Computed values

Formula & Symmetry & experimental value & Method & Remark & Energy of formation [eV/atom] \\
\hline
InGa3As2Sb2 & Cmm2 & - & rev-vdW-DF2 & doubtful: it includes the strain energy of another functional's geometry & -0.14 \\
Cu2NiSr & R-3m, no. 166 & - & PET-OMat-S (machine-learned potential) & - & -0.05 \\
Ga3V4Si5 & P1, no. 1 & - & mBEEF & doubtful: it includes the strain energy of another functional's geometry & -0.08 \\
Mg2CdHgTe2Se2 & P1 & - & PBEsol+D3 & doubtful: it includes the strain energy of another functional's geometry & -0.62 \\
Ti5Sc3N8 & R-3m, no. 166 & - & LDA & doubtful: it includes the strain energy of another functional's geometry & -2.31 \\
BaGaF5 & C2/c & - & SevenNet-l3i5 (machine-learned potential) & - & -3.21 \\
AlNiRuMg & F-43m, no. 216 & - & SevenNet-l3i5 (machine-learned potential) & - & -0.39 \\
ordered Zr0.4Ti0.6N & Immm, no. 71 & - & PBEsol & - & -1.86 \\
rhombohedral NbKO3 & - & NbKO3 (orthorhombic perovskite, Amm2): formation enthalpy = -1336 kJ/mol (powder, 298 K, oxide melt solution calorimetry with thermochemical cycle) & r2SCAN & - & -2.83 \\
Mn2PrGe2 & I4/mmm, no. 139 & - & PBEsol & doubtful & -0.45 \\
Zn2HgSeTe2 & Pm, no. 6 & - & LDA & doubtful: it includes the strain energy of another functional's geometry & -0.33 \\
CuPt4Nb5 & P4/mmm, no. 123 & - & SG4 & doubtful: it includes the strain energy of another functional's geometry & -0.50 \\
GaCoTi2 & P4/mmm, no. 123 & - & PBEsol & - & -0.43 \\
ordered Hf0.5Zr0.5Ta2AlC4 & P1, no. 1 & - & MACE-MPA-0 (machine-learned potential) & - & -0.45 \\
GaRhRuZr & F-43m, no. 216 & - & PBEsol & - & -0.77 \\
Zr8Au & I4/mmm & - & r2SCAN+SOC & doubtful: it includes the strain energy of another functional's geometry & -0.09 \\
ZnTi3N & P63/mmc, no. 194 & - & HSE06 & doubtful: it includes the strain energy of another functional's geometry & -0.87 \\
TaP & I41md, no. 109 & - & PBEsol & - & -1.03 \\
Ta2Ti2C3 & C2/m, no. 12 & - & PET-OMAD-S (machine-learned potential) & - & -0.86 \\
NiCo3W3NbGe4 & Pm, no. 6 & - & HSE06 & - & 0.01 \\
PtCoIr2Ge4Si4 & P2/m, no. 10 & - & LDA & doubtful: it includes the strain energy of another functional's geometry & -0.38 \\
CdZn2Pd3Y3 & Amm2, no. 38 & - & HSE06 & doubtful: it includes the strain energy of another functional's geometry & -0.84 \\
AuMn2N & R-3m, no. 166 & - & PBEsol & - & -0.25 \\
ordered Ba0.5Sr0.5Se0.25Te0.75 & Cmmm, no. 65 & - & PET-OMAD-S (machine-learned potential) & - & -1.80 \\